Calculated properties

Crystal	Symmetry	System	measured	Functional	Result
Li2ZnGeS2Se2	C2, monoclinic	-	-	MS2	calculated minimum direct band gap 2.173 eV
IrSF	P3m1	at 6 GPa	-	evGW0@r2SCAN	calculated minimum direct band gap 3.105 eV
InGa5As6	P3m1, trigonal	-	-	HSE06 hybrid DFT	calculated minimum direct band gap 0.851 eV
Y3ScO6	R-3	+1% uniaxial strain along [11-20]	-	OFR2	calculated minimum direct band gap 4.629 eV
Mg2GeO4 (magnesium orthogermanate)	Imma, orthorhombic	pressurized to 8 GPa	Mg2GeO4 (spinel, Fd-3m): optical gap = 5.1 eV (film, spectroscopic ellipsometry)	r2SCAN+SOC	calculated minimum direct band gap 4.026 eV
Al4BAs5	R3m, rhombohedral	keeping the Al4BP5 lattice	-	r2SCAN meta-GGA	calculated minimum direct band gap 0.953 eV
Mg3CdZn4S8	P3m1, trigonal	-	-	DD-r2SCANH	calculated minimum direct band gap 3.638 eV
Zr3S4Se2	P3m1, trigonal	-	-	HISS	calculated minimum direct band gap 2.263 eV
AuGaSe2	P42/m	+2% biaxial strain in the (110) plane	-	HSE06 hybrid DFT	calculated minimum direct band gap 3.753 eV
Rb2TeO2F4	I4/m, tetragonal	-	-	r2SCAN meta-GGA	calculated minimum direct band gap 4.097 eV
KO4Cl	I-42m, tetragonal	-	KO4Cl (Pnma): band gap = 6.0 eV (approximate value)	DFT (PBEsol)	calculated minimum direct band gap 6.082 eV
Li4AgCl5	R3m, rhombohedral	-	-	HSE12s	calculated minimum direct band gap 4.399 eV
HfPt2Se5Te	Cm, monoclinic	-	-	MN12-SX	calculated minimum direct band gap 1.429 eV
RbMg4Sb3	P4/mmm, tetragonal	pressurized to 2 GPa	-	DFT (PBEsol)	calculated minimum direct band gap 0.724 eV
PtPbF6	R-3, rhombohedral	-	-	LDA+U	calculated minimum direct band gap 2.316 eV
MoWSe2Te2	P-6m2, hexagonal	-	-	HSE06 hybrid DFT	calculated minimum direct band gap 0.960 eV; hole effective mass (harmonic mean over directions) 0.919 m_e
Cd2Hg2SSe3	P3m1, trigonal	-	-	M05-2X	calculated minimum direct band gap 2.961 eV
Ba3P2O2Se6	P-3m1, trigonal	ε_biax = +0.75% in the (0001) plane	-	DD-RSH-CAM+SOC	calculated minimum direct band gap 2.623 eV
MgCd2Zn2Se5	R3m, rhombohedral	-	-	r2SCAN meta-GGA	calculated minimum direct band gap 1.502 eV
Cs3Ag2Cl2Br3	I4/mmm, tetragonal	-	-	HSE06 hybrid DFT	calculated minimum direct band gap 3.910 eV
In7PAs6	R3m, rhombohedral	pressurized to 8 GPa	-	HISS+SOC	calculated minimum direct band gap 1.402 eV
Cs2Ac2SeS3	Pm	-	-	HSE06 hybrid DFT	calculated minimum direct band gap 3.428 eV
chalcopyrite lithium selenogallate	-	-	band gap = 3.4 eV (powder, optical band gap)	HSE06 hybrid DFT	calculated minimum direct band gap 3.183 eV
ZrSnO4	Cmmm, orthorhombic	-	-	mBJ	calculated minimum direct band gap 3.550 eV
Li4CaSb2	R-3m, rhombohedral	-	-	DFT-LDA	calculated minimum direct band gap 1.609 eV
GaAl5PAs5	P3m1	-	-	DD-r2SCANH	calculated minimum direct band gap 2.376 eV
cubic spinel germanium(IV) nitride	-	-	-	Hartree-Fock	calculated minimum direct band gap 11.17 eV
HfTiSnS6	R3	-	-	HSE06+D3(BJ)	calculated minimum direct band gap 1.568 eV; hole effective mass (harmonic mean over directions) 0.572 m_e
LiCuSc2Se4	I-42m	+1.8% shear strain between [100] and [001]	-	HSE06 hybrid DFT	calculated minimum direct band gap 2.639 eV
MgZn3Te4	P3m1	-	MgZn3Te4 (alloy, F-43m): band gap = 2.4 eV (UV-vis-NIR transmittance)	B3PW91	calculated minimum direct band gap 2.486 eV
CaC2N2Se2	C2/c	+3.6% uniaxial strain along [010], other dimensions held	-	DFT (PBEsol)	calculated minimum direct band gap 2.911 eV
Rb2AgCuTe2	P-6m2, hexagonal	keeping the K2AgCuTe2 lattice	-	evGW@r2SCAN	calculated minimum direct band gap 1.722 eV